We ran HSE on TaNb3Mo3Pt [Pmmm] and found that its volume is 16.5 Å³/atom.

We ran GGA-PBEsol on Cu3AgIn2 [P1] and found that its volume is 15.7 Å³/atom.

We ran PET-MAD-S 1.6 (machine-learned potential) on MgIr2ZnGa2 [P-3m1] and found that its volume is 14.3 Å³/atom.

We ran GGA-PBEsol on Pb4Hg2S3Se3 [C2/m] and found that its volume is 25.2 Å³/atom.

We ran r²SCAN on SrPt2Al [R-3m] and found that its volume is 21.9 Å³/atom.

We ran r²SCAN on ZrMo [P4/nmm] and found that its volume is 19.0 Å³/atom.

We ran SevenNet-0 (machine-learned potential) on Cu2TlBSe4 [I-4] and found that its volume is 21.7 Å³/atom.

We ran LAK on AlGeO3 [P-31m] (P = 2.5 GPa) and found that its volume is 11.7 Å³/atom.

We ran OFR2 on Ag2In2Se3S [Pm] and found that its volume is 26.8 Å³/atom.

When AgO (C2/c) is measured, the volume is 13.33 Å³/atom (diffraction). We ran r2SCAN+D4 on AgO (silver(I,III) oxide) [P42/mmc] and found that its volume is 14.4 Å³/atom.

We ran HISS on Sc4AgAl3 [I4/mmm] and found that its volume is 19.6 Å³/atom.

We ran GGA-PBEsol on W3Ta8Mo [Immm] (P = 8 GPa) and found that its volume is 16.3 Å³/atom.

When Ba2Cu2Cd2S5 [C2/m] is calculated with HSE, the volume is 23.4 Å³/atom.

When TaV3Ga2C2 [P3m1] is calculated with GGA-PBEsol, the volume is 12.2 Å³/atom.

When Li2MgSiSe4 [I-4] is calculated with HSE, the volume is 23.8 Å³/atom.

We ran r²SCAN on BeCd3SeTe3 [Pmm2] and found that its volume is 30.1 Å³/atom.

When Ga2AlAs3 [I-4m2] is calculated with GGA-PBEsol, the volume is 22.8 Å³/atom.

In the lab, unstrained BeO (P42/mnm) shows a volume of 6.97 Å³/atom (diffraction). When β-beryllia (+2% uniaxial strain parallel to [110]) is calculated with MS0, the volume is 7.2 Å³/atom.

We ran r²SCAN on Ta2Mo3 [I4/mmm] and found that its volume is 16.4 Å³/atom.

When Be3CdZn2S6 [P3m1] is calculated with GGA-PBEsol, the volume is 17.4 Å³/atom.

We ran GGA-PBEsol on RbVOBrCl3 [P1] and found that its volume is 26.2 Å³/atom.

We ran rigid-ion Morse (force field) on MgZnO2 [P63mc] (P = 3 GPa) and found that its volume is 11.6 Å³/atom.

We ran r2SCAN+D3(BJ)-ATM on TiVMo2O6 [R3] (biaxial ε∥ = +3.6%, (0001) plane) (remark: doubtful: the cells may be in different spin or electronic states, so their differences needn't come from the stated change) and found that its volume is 10.8 Å³/atom.

We ran r²SCAN on RbF2 [I4/mmm] (+1% uniaxial strain along [100]) and found that its volume is 18.8 Å³/atom.